First-principles data

formula & symmetry & system & functional & remark & result & lab value \\
\hline
Sr$_{2}$SeBr$_{2}$ & - & point defect Te$_{Br}$ in a sheet, 1 of 14 replaced & HSE03 & doubtful: the step to a band edge, which was taken from another method's bands, may not hold here & calculated largest energy gap near the Fermi level 2.433 eV & - \\
Fr$_{2}$PtH$_{4}$ & I4/mmm & - & DD-RSH-CAM & - & calculated largest energy gap near the Fermi level 4.938 eV; calculated gap between the highest occupied and lowest unoccupied levels 4.938 eV & - \\
post-perovskite magnesium metagermanate & Cmcm & point defect Si$_{Mg}$, 1 of 6 replaced & mBJ & - & calculated largest energy gap near the Fermi level 2.776 eV; calculated gap between the highest occupied and lowest unoccupied levels 1.653 eV & undoped MgGeO3 (Pbca): optical gap 5.68 eV (polycrystal, 295 K, diffuse reflectance) \\
MgCd$_{5}$SeTe$_{5}$ & Pm & point defect S$_{Te}$ (site 1 of 5), 1 of 10 replaced & PBEsol & - & calculated largest energy gap near the Fermi level 0.625 eV; calculated gap between the highest occupied and lowest unoccupied levels 0.625 eV & - \\
Mg2Mo3O8 & P63mc & Ag substituting for Mg (6-fold site), 1 in 4 & LDA & doubtful: a label or description may not fit the structure that was computed & calculated largest energy gap near the Fermi level 0.579 eV; calculated gap between the highest occupied and lowest unoccupied levels 0.000 eV & - \\
MgCd$_{5}$Se$_{6}$ & R3 & - & r2SCAN0 & - & calculated largest energy gap near the Fermi level 2.807 eV; calculated gap between the highest occupied and lowest unoccupied levels 2.807 eV & - \\
CaGa$_{4}$O$_{7}$ & C2/c & point defect C$_{Ga}$ (site 2 of 2), 1 of 8 replaced & HSE06 & - & calculated largest energy gap near the Fermi level 2.544 eV; calculated gap between the highest occupied and lowest unoccupied levels 1.296 eV; total spin moment m$_{s}$ of the cell 1 Bohr magnetons; max. atomic spin moment m$_{s}$ 0.145 Bohr magnetons & - \\
lanarkite-type dilead molybdate & - & point defect F$_{O}$ (site 3 of 4), 1 of 20 replaced & PBE0-1/3 & - & calculated largest energy gap near the Fermi level 3.724 eV; calculated gap between the highest occupied and lowest unoccupied levels 3.724 eV; total spin moment m$_{s}$ of the cell 1 Bohr magnetons & undoped Pb2MoO5 (C2/m): band gap 4.25 eV (single crystal, optical absorption edge) \\
scheelite-type yttrium orthovanadate & - & neutral point defect v$_{V}$, 24-atom host supercell & PBEsol & doubtful & calculated largest energy gap near the Fermi level 1.417 eV & undoped YVO4 (I41/amd): band gap 3.8 eV \\
GaSe & P-6m2 & Bi substituting for Ga (site 1 of 2), 6.25% Bi & RS-DDH & - & calculated largest energy gap near the Fermi level 1.378 eV; calculated gap between the highest occupied and lowest unoccupied levels 1.378 eV & undoped GaSe (P-6m2): band gap 2.03 eV (300 K, quoted from Bube 1960) \\
B20 RuGe & P2$_{1}$3 & point defect Li$_{Ru}$, 12.5% Li substitution & HSE06 & - & calculated largest energy gap near the Fermi level 0.258 eV; calculated gap between the highest occupied and lowest unoccupied levels 0.000 eV & undoped RuGe (B20 cubic, P213): band gap 0.15 eV (ceramic, electrical resistivity) \\
CdIn$_{2}$O$_{4}$ (cadmium indate) & I4$_{1}$/amd & point defect Na$_{Cd}$, 1 of 4 replaced & HSE06 & - & calculated largest energy gap near the Fermi level 2.179 eV; calculated gap between the highest occupied and lowest unoccupied levels 0.000 eV; total spin moment m$_{s}$ of the cell 1 Bohr magnetons; max. atomic spin moment m$_{s}$ 0.141 Bohr magnetons & - \\
GaAl2P2Sb & I-4m2 & Hg substituting for Ga, 1 in 5 & r2SCAN+D3(BJ) & - & calculated largest energy gap near the Fermi level 1.328 eV; calculated gap between the highest occupied and lowest unoccupied levels 0.000 eV & - \\
CsK$_{2}$Br$_{3}$ & P$\bar{3}$m1 & neutral point defect V$_{Br}$ (next to 3 Cs and 3 K), 24-atom host supercell & HSE06 & - & calculated largest energy gap near the Fermi level 4.205 eV; calculated gap between the highest occupied and lowest unoccupied levels 0.312 eV; total spin moment m$_{s}$ of the cell 1 Bohr magnetons; max. atomic spin moment m$_{s}$ 0.021 Bohr magnetons & - \\
CuSiF$_{6}$ (copper(II) hexafluorosilicate) & P$\bar{1}$ & - & HSE06 & - & calculated largest energy gap near the Fermi level 4.799 eV; calculated gap between the highest occupied and lowest unoccupied levels 4.799 eV; max. atomic spin moment m$_{s}$ 0.876 Bohr magnetons & - \\
Li$_{2}$MgCdBi$_{2}$ & P$\bar{4}$m2 & - & r2SCAN & - & calculated largest energy gap near the Fermi level 0.217 eV; calculated gap between the highest occupied and lowest unoccupied levels 0.217 eV & - \\
ZrP$_{2}$O$_{6}$F$_{2}$ & - & point defect H$_{F}$ in a sheet, 1 of 6 replaced & PBEsol & - & calculated largest energy gap near the Fermi level 4.288 eV; calculated gap between the highest occupied and lowest unoccupied levels 4.288 eV & - \\
InGa$_{5}$Sb$_{6}$ & P2 & - & r2SCAN0 & - & calculated largest energy gap near the Fermi level 1.231 eV; calculated gap between the highest occupied and lowest unoccupied levels 1.231 eV & - \\
Ge2Bi2Te5 & P1 & As substituting for Te (site 10 of 10), 1 in 20 & HSE06 & - & calculated largest energy gap near the Fermi level 0.543 eV; calculated gap between the highest occupied and lowest unoccupied levels 0.000 eV & - \\
Ba$_{3}$AlN$_{3}$ & P6$_{3}$/m & point defect In$_{Al}$, 1 of 6 replaced & DD-r2SCANH & - & calculated largest energy gap near the Fermi level 1.381 eV; calculated gap between the highest occupied and lowest unoccupied levels 1.381 eV & - \\
chalcopyrite silver aluminum telluride & - & point defect Ti$_{Ag}$, 1 of 8 replaced & PBEsol & - & calculated largest energy gap near the Fermi level 0.865 eV; calculated gap between the highest occupied and lowest unoccupied levels 0.000 eV & undoped AgAlTe2 (chalcopyrite, I-42d): band gap 2.35 eV \\
Y$_{2}$C$_{3}$N$_{6}$ & C2/m & point defect Ge$_{C}$ (site 1 of 2), 1 of 9 replaced & LDA & - & calculated largest energy gap near the Fermi level 2.452 eV; calculated gap between the highest occupied and lowest unoccupied levels 2.452 eV & - \\
InGa$_{3}$P$_{2}$As$_{2}$ & P3m1 & neutral point defect P$_{As}$ (next to 4 Ga), 32-atom host supercell & MS-B86bl & - & calculated largest energy gap near the Fermi level 0.857 eV; calculated gap between the highest occupied and lowest unoccupied levels 0.857 eV & - \\
wolframite-type gallium tantalate & - & point defect Al$_{Ta}$, 1 of 4 replaced & r2SCAN+rVV10 & - & calculated largest energy gap near the Fermi level 3.241 eV; calculated gap between the highest occupied and lowest unoccupied levels 0.624 eV & undoped GaTaO4 (P2/c): band gap 4.61 eV (powder, diffuse reflectance) \\